Computed values

[rSCAN] (001) TiSiO4 surface (space group P2_1), film thickness 4.8 Å: ionization potential (IP) = 6.56 eV
[GGA-PBE] Cs2FI (space group R-3m), (11-20) surface, 9.6 Å film: ionization potential (IP) = 5.16 eV
[r²SCAN] (100) ordered Mg0.2Cd0.2Zn0.6Se surface (space group Imm2), film thickness 8.2 Å: ionization potential (IP) = 5.99 eV
[GGA-PBE] (10-11) Sc2O3 surface (space group R-3c), film thickness 8.9 Å: ionization potential (IP) = 5.72 eV
[GGA-PBEsol] (010) Bi3SbSeTe5 surface (space group Cm), film thickness 4.3 Å: ionization potential (IP) = 4.79 eV
[r2SCAN+D3(BJ)] GeAsSe (space group Pnna), sheet, 2 layers: ionization potential (IP) = 5.89 eV
[r2SCAN+D3(BJ)] ordered Sn0.75Ge0.25Se2 (space group P-3m1), ultrathin sheet, 1 ML: ionization potential (IP) = 6.17 eV
[r2SCAN+D3(BJ)] orthorhombic SiP (space group Cmc2_1), ultrathin sheet, 1 ML: ionization potential (IP) = 6.04 eV
[r2SCAN+D3(BJ)] In3P2As (space group P3m1), (11-20) surface, 8.5 Å film: ionization potential (IP) = 5.35 eV
[GGA-PBE] (100) SiGeN2O surface (space group P2_1), film thickness 19.3 Å: ionization potential (IP) = 6.79 eV
[GGA-PBE] (11-20) Pb4SnS5 surface (space group R-3m), film thickness 4.2 Å: ionization potential (IP) = 4.67 eV
[r2SCAN+D4] (10-10) wurtzite CdTe surface, film thickness 16.2 Å: ionization potential (IP) = 5.52 eV; vs expt.: CdTe (phase not stated): ionisation energy 5.78 eV (p-type, quoted as hole affinity)
[r²SCAN] (010) Tl3AsSe2S surface (space group Cm), film thickness 14.4 Å: ionization potential (IP) = 4.78 eV
[GGA-PBEsol] (010) ordered In0.75Al0.25P0.5As0.5 surface (space group Cm), film thickness 4.1 Å: ionization potential (IP) = 5.38 eV
[r²SCAN] (11-20) ordered Sc0.25In0.25Al0.5N surface (space group P3m1), film thickness 6.6 Å: ionization potential (IP) = 4.98 eV
[GGA-PBE] (11-20) ordered GaAs0.8Sb0.2 surface (space group R3m), film thickness 8.3 Å: ionization potential (IP) = 4.85 eV
[r2SCAN+D3(BJ)] BiSbTe3 (space group C2/m), ultrathin sheet, 1 ML: ionization potential (IP) = 5.26 eV
[r²SCAN] (110) ordered InP0.5As0.5 surface (space group I-42d), film thickness 4.3 Å: ionization potential (IP) = 5.46 eV
[GGA-PBEsol] HfSn3S4Se4, sheet: ionization potential (IP) = 6.19 eV
[GGA-PBE] Cd5SSe4 (space group Imm2), (100) surface, 8.7 Å film: ionization potential (IP) = 5.78 eV
[DFT-LDA] (11-20) ordered In0.6Al0.4P0.8As0.2 surface (space group R3m), film thickness 4.0 Å: ionization potential (IP) = 5.75 eV
[GGA-PBE] Al2NP (space group P3m1), (11-20) surface, 6.9 Å film: ionization potential (IP) = 5.29 eV
[DFT-LDA] PbBr2 (space group Pnma), ultrathin sheet, 1 ML: ionization potential (IP) = 7.23 eV
[HSE] (11-20) CuPt-ordered Ga0.5Al0.5As surface (space group R3m), film thickness 8.0 Å: ionization potential (IP) = 5.58 eV
[GGA-PBE] α-HGaO2 (space group Pnma), (010) surface, 7.4 Å film: ionization potential (IP) = 6.62 eV
[PBE+D3(BJ)] MoSTe (space group R3m), ultrathin sheet, 2-layer slab (remark: doubtful): ionization potential (IP) = 5.84 eV
[GGA-PBEsol] (100) ordered Si0.5Ge0.5 surface (space group Pmma), 3.9 Å film with H-terminated surfaces: ionization potential (IP) = 4.98 eV
[HSE03] (11-20) ordered In0.5Ga0.5As surface (space group P3m1), film thickness 4.2 Å: ionization potential (IP) = 5.74 eV
[HSE06@PBE] (110) B3 AlAs surface, film thickness 4.1 Å: ionization potential (IP) = 6.07 eV; vs expt.: AlAs (F-43m): ionisation energy 6 eV
[LAK] (001) FeAsS surface (space group P2_1/c), film thickness 5.3 Å (remark: doubtful): ionization potential (IP) = 5.10 eV
[WC] cotunnite (PbCl2) (space group Pnma), (100) surface, 15.1 Å film: ionization potential (IP) = 5.47 eV
[PBEsol+D3(BJ)] (111) Cs2SnI6 surface (space group Fm-3m), film thickness 13.3 Å: ionization potential (IP) = 5.62 eV; vs expt.: Cs2SnI6 (Fm-3m): ionisation energy 5.94 eV (powder, 300 K, UPS)